First-principles data

Compound	Symmetry	Case	Method	Average volume per atom [Å3/atom]	lab value
Ru₂Co	C2/c	-	PET-OMat-S (machine-learned potential)	12.7	-
TaNbO₅	I4mm	-	r2SCAN meta-GGA	18.8	-
hexagonal WO₃	P6/mmm	at 8 GPa	SCAN	14.4	WO3 (P6/mmm) at ambient pressure: volume 14.99 Å³/atom (diffraction)
TiMoN₂	P6̄m2	-	PET-OMat-S (machine-learned potential)	9.9	-